First-principles data

1. SrNi2(AsO4)2 (#148): HSE06 hybrid DFT max abs(m) in Ni atomic spheres 1.72 μB
2. V2SiO4 (#62): HSE06 hybrid DFT max abs(m) in V atomic spheres 2.28 μB
3. SrCoF4 (I41/a): HSE06 hybrid DFT max abs(m) in Co atomic spheres 2.59 μB
4. Li3V5O10 (#2): HSE06 hybrid DFT max abs(m) in V atomic spheres 1.50 μB
5. Li3Ni2(CO3)4 (#1): HSE06 hybrid DFT max abs(m) in Ni atomic spheres 1.71 μB
6. MnCr3O8 (#36): HSE06 hybrid DFT max abs(m) in Mn atomic spheres 2.72 μB, max abs(m) in Cr atomic spheres 1.76 μB, max abs(m) in O atomic spheres 0.12 μB
7. Co(OH)F (R3m): HSE06 hybrid DFT max abs(m) in Co atomic spheres 2.62 μB
8. strontium ferrate(IV) (#11): HSE06 hybrid DFT max abs(m) in Fe atomic spheres 3.10 μB, max abs(m) in O atomic spheres 0.15 μB [lab value: SrFeO3 (Pm-3m): ordered moment 0.3 μB (for O, approximate value, neutron diffraction); SrFeO3 (cubic perovskite, Pm-3m): ordered moment 2.96 μB (single crystal, for Fe, 2 K, single-crystal neutron diffraction)]
9. K2CeNb5O15 (P4/mbm): HSE06 hybrid DFT max abs(m) in Ce atomic spheres 0.95 μB
10. CsV3F9 (P6/mmm): HSE06 hybrid DFT max abs(m) in V atomic spheres 1.79 μB
11. Ca3Mn2Si3O12 (#88): HSE06 hybrid DFT max abs(m) in Mn atomic spheres 3.36 μB
12. CsTlVCl6 (#5): HSE06 hybrid DFT max abs(m) in V atomic spheres 0.96 μB
13. SrAgCdF6 (#5): HSE06 hybrid DFT max abs(m) in Ag atomic spheres 0.64 μB
14. ordered Rb1.5K0.5O3 (#15): HSE06 hybrid DFT max abs(m) in O atomic spheres 0.29 μB
15. tetragonal sodium cobalt pyrophosphate: HSE06 hybrid DFT max abs(m) in Co atomic spheres 2.53 μB
16. Fe3SnV2(PO4)6 (#1): HSE06 hybrid DFT max abs(m) in Fe atomic spheres 4.03 μB, max abs(m) in V atomic spheres 2.22 μB